## rhombohedral NiSrSi2 (R-3m, rhombohedral)
DFT-r2SCAN results
remark: without LO-TO splitting
maximum zone-center phonon frequency (no LO-TO splitting): 334 cm-1

## Ga2Al5InN8 (Pm)
DFT-r2SCAN results
direction-averaged optical dielectric constant: 4.787
polarization-averaged long-wavelength refractive index: 2.188

## tetragonal Mg2SrH6 (P4/mmm, tetragonal)
AM05+SOC results
volume: 13 Å3/atom

## tetragonal sodium zinc arsenate (I-4, tetragonal)
PET-OMat-S+D3(BJ) (machine-learned potential) results
volume: 15 Å3/atom

## tetragonal SnMnMg (P4/nmm, tetragonal)
DFT-PBEsol results
density of states within about 0.2 eV of the Fermi energy: 0.697 states/eV per atom
DOS spin polarization near EF: -27.74 %
shear modulus (VRH average): 29.97 GPa
E_VRH: 77.28 GPa
second-order elastic constant C11: 110.8 GPa
second-order elastic constant C12: 32.49 GPa

## Ag2Au2SnSb (P4mm)
PET-MAD-S 1.6 (machine-learned potential) results
remark: doubtful: the cell and its end members may not have kept one structure
ΔH_mix relative to Ag4SnSb (P4mm) and Au4SnSb (P4mm): -65.43 meV/atom

## rhombohedral CdSiF6 (R-3, rhombohedral)
DFT-r2SCAN results
remark: without LO-TO splitting
maximum zone-center phonon frequency (no LO-TO splitting): 710 cm-1

## monoclinic MoWGeSi3 (Cm, monoclinic)
SOGGA11 results
computed E_gap: 0.0 eV

## tetragonal Sn2ZnZr (P4/mmm, tetragonal)
r²SCAN+SOC results
density of states within about 0.2 eV of the Fermi energy: 0.503 states/eV per atom
mean carrier speed at the Fermi energy: 7.017 10⁵ m/s

## trigonal ordered Sn0.25Ge0.625Si0.125 (P3m1, trigonal), uniaxially strained by +3% along [0001]
DFT-r2SCAN results
unit-cell edge length a: 4.136 Å
lattice constant c: 14.04 Å
crystallographic density Dx: 5.020 g/cm³
avg. NN distance rNN: 2.516 Å
shortest Sn–neighbor distance in the first coordination shell: 2.577 Å
distance from Sn to its farthest first-shell neighbor: 2.725 Å

## rhombohedral Cd2Pb3SeTe4 (R-3m, rhombohedral)
optB88-vdW results
E_f: -0.4 eV atom⁻¹

## orthorhombic CoIrRuTa (Pmmm, orthorhombic)
DFT (LDA) results
remark: doubtful: it includes the strain energy of another functional's geometry
E_f: -0.4 eV atom⁻¹

## cubic IrCa2 (Fm-3m, cubic)
DFT-r2SCAN results
crystallographic density Dx: 5.643 g/cm³
avg. NN distance rNN: 2.964 Å
unit-cell edge length a: 6.844 Å
mean bond length between the Ir site and its 8 nearest neighbours: 2.964 Å

## cubic PbZr3O8 (P-43m, cubic)
DFT-PBEsol results
computed direct band gap: 2.427 eV

## tetragonal iridium oxide (P42/mnm, tetragonal), (110) in-plane biaxial strain of -2.4%
DFT-r2SCAN results
volume: 10 Å3/atom
lab value: unstrained IrO2 (P42/mnm): volume 10.68 Å³/atom (diffraction)

## Li2NaInCl6 (R3), -0.8% biaxial strain in the (10-10) plane
CAM-B3LYP results
computed direct band gap: 8.119 eV
E_strained − E_unstrained: 0.377 meV/atom
mean in-plane stress σ∥ (positive = tensile): -0.340 GPa

## rhombohedral hafnium diselenide (R-3m, rhombohedral), at a pressure of 1 GPa
rev-vdW-DF2 results
remark: doubtful: the gap is so narrow that the bands may be crossed or inverted
computed direct band gap: 1.327 eV
lab value: HfSe2 (1T, P-3m1) at ambient pressure: smallest direct gap 2.02 eV (reflectivity)

## cubic GaNiPdTi (F-43m, cubic)
DFT (LDA) results
density of states within about 0.2 eV of the Fermi energy: 0.813 states/eV per atom
mean carrier speed at the Fermi energy: 2.839 10⁵ m/s

## tetragonal AlZr4Ge (I422, tetragonal)
DFT-HSE06 results
remark: without LO-TO splitting
maximum zone-center phonon frequency (no LO-TO splitting): 321 cm-1

## La2NiO2 (I4/mmm), on the lattice of La2NiN2
TM results
density of states within about 0.2 eV of the Fermi energy: 0.506 states/eV per atom

## MoNi (Pmma), +2.25% shear strain between [001] and [100]
DFT-r2SCAN results
density of states within about 0.2 eV of the Fermi energy: 0.842 states/eV per atom
mean carrier speed at the Fermi energy: 3.368 10⁵ m/s
E_strained − E_unstrained: 2.285 meV/atom
shear stress: 2.499 GPa

## rhombohedral aluminum monoselenide (R-3m, rhombohedral)
r²SCAN+D3(BJ) results
volume: 25 Å3/atom

## rhombohedral Al2In3AsSb4 (R3m, rhombohedral)
PET-MAD-S 1.6 (machine-learned potential) results
E_f: -0.3 eV atom⁻¹

## trigonal Bi2SrO6 (P-31m, trigonal), at a pressure of 3 GPa
PBE0 results
computed direct band gap: 3.709 eV